Simulation summary

HSE predicts that CuMoF5 (C2/c, no. 15) has a calculated minimum direct energy gap of 1.88 eV, a density of 4.24 g/cm³ and an E_hull (compound itself excluded from the hull) of 37 meV/atom.
r²SCAN predicts that Ag2HfGeO5 (P2_1/c, no. 14) has a calculated minimum direct energy gap of 1.28 eV.
HSE gives SiI2 (R-3, no. 148) a calculated minimum direct energy gap of 3.07 eV.
r2SCAN+D4 gives Bi2ZnTiO6 (C2/m, no. 12) a calculated minimum direct energy gap of 2.37 eV.
r2SCAN+U predicts that TiV2O5 (P-1, no. 2) has a calculated minimum direct energy gap of 1.06 eV.
HSE predicts that CaAl2O4 (Cmcm, no. 63) has a calculated minimum direct energy gap of 6.27 eV.
HSE gives Cs3AgO (Pm-3m, no. 221) a calculated minimum direct energy gap of 0.84 eV.
r2SCAN+U predicts that SrFe2SiO5 (C2/c, no. 15) has a calculated minimum direct energy gap of 1.74 eV.
As measured, As2Te3 (C2/m) has a band gap of 1.0 eV (monoclinic, 0 K) and a band gap of 0.43 eV. HSE predicts that alpha-As2Te3 (C2/m, no. 12) has a calculated minimum direct energy gap of 0.81 eV and a calculated electronic band gap Eg with SOC included of 0.46 eV.
HSE gives TlAgF4 (C2/c, no. 15) a calculated minimum direct energy gap of 1.29 eV and a calculated electronic band gap Eg with SOC included of 1.17 eV.
r2SCAN+rVV10 predicts that Sc2Te2Se (Cmc2_1, no. 36) has a calculated minimum direct energy gap of 0.95 eV.
HSE gives AgO (P21/c) a calculated minimum direct energy gap of 1.09 eV.
r²SCAN predicts that Ba2CuO2(BO3) (P21/m) (no spin) has a calculated minimum direct energy gap of 1.20 eV.
r²SCAN gives SrTaCu2As3 (P1, no. 1) a calculated minimum direct energy gap of 0.49 eV.
HSE06+D3 gives Mg9Sb4As2 (C2/m, no. 12) a calculated minimum direct energy gap of 1.51 eV, a density of 3.95 g/cm³ and an E_hull (compound itself excluded from the hull) of 44 meV/atom.
HSE gives YScO3 (P6_3cm, no. 185) a calculated minimum direct energy gap of 4.87 eV.
HSE06+D3 predicts that NiAs-type VTe has a calculated minimum direct energy gap of 0.94 eV, a calculated electronic band gap Eg with SOC included of 0.82 eV, a density of 6.87 g/cm³ and an E_hull (compound itself excluded from the hull) of -165 meV/atom.
r2SCAN+U predicts that Ni3CoFeRuO8 (R3m) has a calculated minimum direct energy gap of 0.62 eV.
HSE gives Hf2NbO6 (P2_1/c, no. 14) a calculated minimum direct energy gap of 1.32 eV and a density of 8.88 g/cm³.
HSE gives AlO(NO3) (P6_1, no. 169) a calculated minimum direct energy gap of 5.36 eV.
HSE gives SrMgAsF (P4/nmm, no. 129) a calculated minimum direct energy gap of 2.15 eV, a density of 4.09 g/cm³ and an E_hull (compound itself excluded from the hull) of 26 meV/atom.
HSE gives NaLiHgO2 (P4/nmm) a calculated minimum direct energy gap of 3.96 eV.
Experiment gives SiO2 (P42/mnm) an optical gap of 8.75 eV (single crystal, 290 K, optical absorption threshold). Experiment gives SiO2 (hexagonal) a density of 2650 kg/m³ (298 K). PBE0 gives SiO2 (I-42d) a calculated minimum direct energy gap of 8.30 eV, a density of 1.81 g/cm³ and an E_hull (compound itself excluded from the hull) of 33 meV/atom.
r2SCAN+U predicts that CrTiO3 (P-1, no. 2) has a calculated minimum direct energy gap of 1.26 eV.